First-principles data

| Formula | Space group | System | Theory | Remark | Result | experiment |
|---|---|---|---|---|---|---|
| tetragonal ordered Ga0.5Al0.5P | P-4m2, tetragonal | - | LDA | - | average volume per atom 19.9 Å^3/atom | - |
| tetragonal CaCrO4 (calcium chromate) | I4_1/amd, tetragonal | - | r2SCANh | - | calculated min. direct gap 3.235 eV | - |
| tetragonal TiTa2NbN4 | I-4m2, tetragonal | - | PBEsol | without LO-TO splitting | ω_max(Γ) 630 1/cm | - |
| trigonal TaNbMoP3 | P3m1, trigonal | - | PET-OMat-S (machine-learned potential) | - | K_0 195 GPa | - |
| niobium gallium carbide MAX phase | - | - | PBEsol | - | DOS near E_F (about ±0.2 eV) 0.426 states/eV per atom | - |
| infinite-layer CaCuO2 | - | -1% biaxial strain in the (100) plane | PBE | - | DOS near E_F (about ±0.2 eV) 0.175 states/eV per atom; Fermi velocity averaged over the Fermi surface 6.665 10⁵ m/s; elastic strain energy 1.657 meV atom⁻¹; average in-plane stress (tensile positive) -2.269 GPa | - |
| B2 cobalt aluminide | - | - | r2SCAN | - | DOS near E_F (about ±0.2 eV) 0.344 states/eV per atom; Fermi velocity averaged over the Fermi surface 2.960 10⁵ m/s; direction-averaged ω_p 3.799 eV; ρ × λ (directional average) 19.67 10⁻¹⁶ Ω m² | - |
| rhombohedral Pb3CdSe4 | R-3m, rhombohedral | - | PBEsol | - | density 8.131 g cm⁻³; ⟨d_NN⟩ 2.967 angstrom; a-axis length 4.237 angstrom; length of lattice vector c 41.37 angstrom; mean Se-site bond distance (CN = 6) 2.995 angstrom | - |
| trigonal Al2InN3 | P-3m1, trigonal | - | LDA | - | calculated min. direct gap 2.951 eV | - |
| rhombohedral KLaS2 (potassium lanthanum sulfide) | R-3m, rhombohedral | +1.5% biaxial strain in the (0001) plane | PBEsol | - | average volume per atom 28.7 Å^3/atom | unstrained KLaS2 (R-3m): volume = 28.79 Å³/atom (300 K, diffraction) |
| cubic YAu2Sn | Fm-3m, cubic | - | PET-OMAD-S (machine-learned potential) | - | G_H 14.92 GPa; Young's modulus E in the Hill approximation 42.54 GPa; elastic constant C11 100.0 GPa; elastic constant C12 93.82 GPa; elastic constant C44 36.17 GPa; Voigt-Reuss-Hill Poisson ratio ν_VRH 0.426 | - |
| zinc-blende AlP | F-43m | -1.5% biaxial strain in the (001) plane | GW (G₀W₀@PBE) | - | calculated energy gap 2.18 eV | unstrained AlP (cubic, F-43m): band gap = 2.42 eV |
| tetragonal BAlSb2 | P-4m2, tetragonal | - | HSE06 | - | calculated energy gap 0.59 eV | - |
| rock-salt barium telluride | - | +1.5% uniaxial strain along [110] | PBE+D3(BJ) | - | reciprocal of the direction-averaged inverse hole effective mass 0.387 m_0; elastic strain energy 0.965 meV atom⁻¹; axial stress under uniaxial loading (tensile positive) 0.507 GPa | - |
| fcc silver | - | -3% biaxial strain in the (001) plane | r2SCAN | - | DOS near E_F (about ±0.2 eV) 0.255 states/eV per atom; Fermi velocity averaged over the Fermi surface 14.77 10⁵ m/s; direction-averaged ω_p 9.428 eV; unscreened plasma energy in the basal plane 9.418 eV; unscreened plasma frequency along c 9.448 eV; ρ × λ (directional average) 8.380 10⁻¹⁶ Ω m² | unstrained Ag (Fm-3m): plasma energy = 9.1 eV (Drude model parameter), plasma energy = 8.9 eV (Drude fit to optical data), plasma energy = 9.2 eV (optical constants) |
| cubic Ti3AlC | Pm-3m, cubic | - | LDA | - | ΔH_f -0.66 eV atom⁻¹ | - |
| TaZrC2 | I41/amd | - | WC | - | calculated energy gap 0.00 eV | - |
| AlB2 | P6/mmm | - | optB88-vdW | - | DOS near E_F (about ±0.2 eV) 0.126 states/eV per atom | - |
| rock-salt NaCl | Fm-3m | at 6 GPa | HSE06@PBE | - | calculated min. direct gap 7.242 eV | NaCl (NaCl type, Fm-3m) at ambient pressure: band gap = 8.5 eV |
| rock-salt sodium bromide | - | - | PBEsol | - | calculated min. direct gap 4.080 eV | band gap = 7.5 eV (NaCl structure) |
| zinc-blende GaSb | F-43m | - | PBEsol | - | K_0 51 GPa | bulk modulus = 57.92 GPa |
| rhombohedral TlYTe2 | R-3m, rhombohedral | - | PET-OMAD-S (machine-learned potential) | without LO-TO splitting | ω_max(Γ) 176 1/cm | - |
| rock-salt potassium chloride | Fm-3m, cubic | at 4 GPa | PET-OMAD-S (machine-learned potential) | - | G_H 12.17 GPa; Young's modulus E in the Hill approximation 32.91 GPa; elastic constant C11 88.92 GPa; elastic constant C12 11.03 GPa; elastic constant C44 4.06 GPa; Voigt-Reuss-Hill Poisson ratio ν_VRH 0.352 | KCl (Fm-3m) at ambient pressure: C44 = 6.28 GPa (single crystal), Poisson's ratio = 0.259 (298.15 K); KCl (NaCl structure, Fm-3m) at ambient pressure: shear modulus = 9.51 GPa (polycrystal, 298 K, Voigt-Reuss-Hill average of single-crystal constants, from single-crystal elastic constants); KCl (cubic, Fm-3m) at ambient pressure: Young's modulus = 25 GPa (polycrystal, 293 K); KCl (rocksalt, Fm-3m) at ambient pressure: C12 = 6.6 GPa; KCl (sylvite, Fm-3m) at ambient pressure: C11 = 40.5 GPa (single crystal, 298 K) |
| rhombohedral PbCdSe2 | R-3m, rhombohedral | - | PBEsol | - | elastic constant C33 86.50 GPa; elastic constant C44 30.17 GPa; Voigt-Reuss-Hill Poisson ratio ν_VRH 0.325; aggregate compressional wave velocity V_P 3.486 km s⁻¹; transverse wave speed c_T in a polycrystalline solid 1.774 km s⁻¹; θ_D^el 201.7 K | - |
| cubic ZnTe (zinc telluride) | F-43m, cubic | +3% uniaxial strain along [111] | PBEsol | - | average volume per atom 28.4 Å^3/atom | unstrained ZnTe (F-43m): volume = 28.22 Å³/atom (diffraction) |
| Zn3STe2 | I-4m2 | - | PBEsol | - | average volume per atom 24.8 Å^3/atom | - |
| ZnSiN2 | R-3m | -1.5% uniaxial strain along [1-100] | PBEsol | - | calculated min. direct gap 2.791 eV | - |
| NiB | Cmcm | +1% biaxial strain in the (001) plane | r2SCAN | without LO-TO splitting | ω_max(Γ) 801 1/cm | - |
| fluorite-type PtAl2 | Fm-3m | - | PBE | - | DOS near E_F (about ±0.2 eV) 0.398 states/eV per atom; Fermi velocity averaged over the Fermi surface 9.893 10⁵ m/s | - |
| epsilon-dititanium nitride | P4_2/mnm, tetragonal | +2.4% biaxial strain in the (001) plane | PBEsol | - | DOS near E_F (about ±0.2 eV) 0.485 states/eV per atom; direction-averaged ω_p 3.708 eV; unscreened plasma energy in the basal plane 3.007 eV; unscreened plasma frequency along c 4.814 eV; ρ × λ (directional average) 13.12 10⁻¹⁶ Ω m²; basal-plane ρλ 19.86 10⁻¹⁶ Ω m² | - |
| orthorhombic RuW2MoC4 | Pmm2, orthorhombic | - | PBE | - | average volume per atom 10.3 Å^3/atom | - |
| rhombohedral LaAlO3 | R-3c | at 2 GPa | WC | - | calculated energy gap 3.87 eV | LaAlO3 (perovskite, R-3c) at ambient pressure: band gap = 5.6 eV |